Task: estimate the r²SCAN result for Cu2CdGeSe2S2 (C2, monoclinic).
Answer: incompressibility 70 GPa

Q: What does r²SCAN give for Er3PdSn3 (C2/m, monoclinic)?
A: The formation enthalpy is -0.9 eV/atom.

Task: estimate the r²SCAN+rVV10 result for Hf3Te2 (I4/mmm, tetragonal).
Answer: cell volume per atom 25 Å³ per atom

Q: What does r²SCAN give for Ce2Zn (C2/c, monoclinic)?
A: The formation enthalpy is -0.2 eV/atom.

Q: What does r²SCAN give for CsPdAs (P21/c, monoclinic)?
A: The theoretical density is 5.69 g cm⁻³, the decomposition energy ΔE_d (compound minus competing phases) is 11 meV atom⁻¹, the energy of cohesion is 3.10 eV/atom and the total density of states (TDOS) at E_F is 0.23 per eV per atom.

Q: What does r²SCAN give for ScOsP (R3, rhombohedral)?
A: The theoretical density is 9.89 g cm⁻³, the decomposition energy ΔE_d (compound minus competing phases) is 33 meV atom⁻¹, the energy of cohesion is 6.27 eV/atom and the total density of states (TDOS) at E_F is 0.12 per eV per atom.

Q: What does GGA-PBEsol give for YTi7Nb8C16 (P-1)?
A: The theoretical density is 6.55 g cm⁻³, the decomposition energy ΔE_d (compound minus competing phases) is 40 meV atom⁻¹ and the total density of states (TDOS) at E_F is 0.31 per eV per atom.

Q: What does HSE give for MgGa2SnN4 (Pmn21, orthorhombic)?
A: The theoretical minimum direct energy gap is 2.57 eV and the theoretical energy gap including spin-orbit interaction is 2.57 eV.

Task: estimate the r²SCAN result for RuSi31B16P16 (C2, monoclinic).
Answer: cell volume per atom 15 Å³ per atom

Q: What does PBE0 give for FeIn8(PF6)7F6 (P1, triclinic)?
A: The theoretical minimum direct energy gap is 4.40 eV, the theoretical density is 3.04 g cm⁻³ and the decomposition energy ΔE_d (compound minus competing phases) is 39 meV atom⁻¹.

Task: estimate the r²SCAN result for interstitial B in Sc3Zr5N8 (R-3m) (remark: with one N atom pushed out of its site).
Answer: single-atom boron binding energy in the host -4.05 eV and excess volume of the cell with one added B atom over the pristine cell 14.1 Å^3

Task: estimate the r²SCAN+rVV10 result for Hg4TeSe3 (Pmn21).
Answer: formation enthalpy -0.2 eV/atom

Task: estimate the r²SCAN result for ThCo2Sn2 (P4/nmm, tetragonal).
Answer: incompressibility 104 GPa

Q: What does r²SCAN give for ErPaO4 (P4/mmm, tetragonal)?
A: The formation enthalpy is -4.1 eV/atom.

Task: estimate the r²SCAN0 result for Zr15VO32 (P1) (remark: the magnetic order is undecided).
Answer: total magnetic moment per atom 0.0 μB/atom

Task: estimate the r²SCAN result for ScNiGe (Pnma, orthorhombic).
Answer: average energy of a set of vacancies 2.01 eV

Q: What does r²SCAN give for the (-111) surface of Ba7SrW8N24 (P1) (remark: may be polar)?
A: The surface energy is 0.6 J/m^2.

Q: What does r²SCAN+rVV10 give for matlockite-type BaIF (P4/nmm)?
A: The theoretical density is 5.50 g cm⁻³, the decomposition energy ΔE_d (compound minus competing phases) is -72 meV atom⁻¹ and the energy of cohesion is 4.76 eV/atom.
In experiments on BaIF (P4/nmm), the density is 5.45 g/cm³ (Eu-doped).

Task: estimate the r²SCAN result for the (111) surface of Fe3Pd8 (Cmmm).
Answer: vacuum work function 4.4 eV

Q: What does r²SCAN give for Mn5B6 (Cmmm, orthorhombic) (remark: another defect is cheaper)?
A: The lowest formation energy of an A_B + B_A antisite defect pair is 5.54 eV.

Q: What does RPBE give for the Zr4FeCo (110) surface (I422, tetragonal) (remark: on (110), N next to Zr, H to Fe and Zr)?
A: The DFT-RPBE NH3 dissociation barrier starting from the gas-phase molecule is 0.07 eV, the RPBE energy barrier for NH3 dissociation from the molecularly adsorbed state is 0.79 eV, the DFT-RPBE transition state energy for dissociative chemisorption of NH3 is 0.066 eV and the RPBE dissociative adsorption energy of NH3 (adjacent fragments) is -1.66 eV.

Task: estimate the r²SCAN result for chalcopyrite AgInSe2 (I-42d).
Answer: cell volume per atom 28 Å³ per atom
When it is measured, the volume is 27.00 Å³/atom (diffraction).

Q: What does DFT-LDA give for B3 AlAs?
A: The total magnetic moment per atom is 0.0 μB/atom.

Task: estimate the a search for surface states (r²SCAN) result for RaGe2O5 (Cmce, orthorhombic).
Answer: theoretical surface electronic gap from a semilocal exchange-correlation functional 2.62 eV